Simulation summary

compound; symmetry; system; lab value; functional; remark; result
triclinic C10H8BCl2N2; P-1; at 1 GPa; C10H8BCl2N2 (P-1) at ambient pressure: volume 11.18 Å³/atom (100 K, diffraction); rVV10; doubtful: the cell isn't fully relaxed; volume per atom 10 Å³/atom
hexagonal MoPd5; P-62m; -; -; PBEsol+DMFT; -; "max. long-lived d moment (PM state) 0.406 Bohr magnetons; maximum instantaneous local moment of a d shell 1.916 Bohr magnetons; QP mass enhancement 1.196"
tetragonal Rh2CoBi; I4/mmm; -; -; DFT (PBEsol); -; compression modulus 189 GPa
zincblende MgSe; -; (001) plane strained biaxially by +3%, remaining dimensions unchanged; -; DFT (PBEsol); -; "median optical excitation energy 5.640 eV; strain-induced change in total energy 13.31 meV per atom; avg. in-plane stress (+ = tension) 2.708 GPa"